DFT results

compound & space group & case & method & result & experiment \\
\hline
CsSrBr$_{3}$ (cesium strontium bromide) & R3c & - & HSEsol & calculated E$_{g}$ (direct) 5.610 eV & - \\
ZnSeF (100) surface & C2 & thickness t = 10.2 Å & HSE & calculated E$_{g}$ (direct) 2.263 eV & - \\
ScNbO$_{4}$ (scandium niobate) & C2/m & (100)-oriented surface, thickness t = 12.3 Å & r²SCAN & calculated E$_{g}$ (direct) 3.792 eV & bulk ScNbO4 (monoclinic wolframite-type, P2/c): band gap 4.8 eV (powder, UV-vis diffuse reflectance) \\
Tl3SeF & P21/m & - & r²SCAN & calculated E$_{g}$ (direct) 1.282 eV & - \\
NaSr3Sb2H & Immm & (100) surface, 9.4 Å film & HISS & calculated E$_{g}$ (direct) 0.535 eV & - \\
Ra$_{2}$CaWO$_{6}$ (110) surface & Fm$\bar{3}$m & thickness t = 6.0 Å & HSE & calculated E$_{g}$ (direct) 3.623 eV & - \\
KTlSe$_{2}$ & I4/mcm & - & LDA & calculated E$_{g}$ (direct) 1.062 eV & - \\
NbS$_{2}$H & R3m & - & LDA & calculated E$_{g}$ (direct) 1.998 eV & - \\
GeBi$_{2}$Se$_{4}$ & R$\bar{3}$m & 2D sheet, 2L & HSE12 & calculated E$_{g}$ (direct) 1.137 eV & - \\
BaAgAlH6 & F-43m & (110) surface, 5.4 Å film & GGA-PBEsol & calculated E$_{g}$ (direct) 1.967 eV & - \\
Li$_{3}$As (lithium arsenide) & P6$_{3}$/mmc & (0001)-oriented surface, thickness t = 15.6 Å & PBEsol+D3(BJ) & calculated E$_{g}$ (direct) 1.665 eV & - \\
Cs2UO4 & I4/mmm & (100) surface, 10.9 Å film & TASK & calculated E$_{g}$ (direct) 1.316 eV & - \\
Cs2AgAuCl6 & I4/mmm & (100) surface, 14.4 Å film & vdW-DF3-opt2 & calculated E$_{g}$ (direct) 1.336 eV & - \\
Ge2SnF8 & C2/m & sheet, 1 layer & LDA & calculated E$_{g}$ (direct) 3.402 eV & - \\
SnSSe & P2/m & - & r²SCAN+D3(BJ) & calculated E$_{g}$ (direct) 1.270 eV & - \\
BiInSb$_{2}$Se$_{6}$ & Cm & 2D sheet, 2L & HSE06+D3 & calculated E$_{g}$ (direct) 1.269 eV; harmonic mean of the directional hole effective masses 0.807 m0 & - \\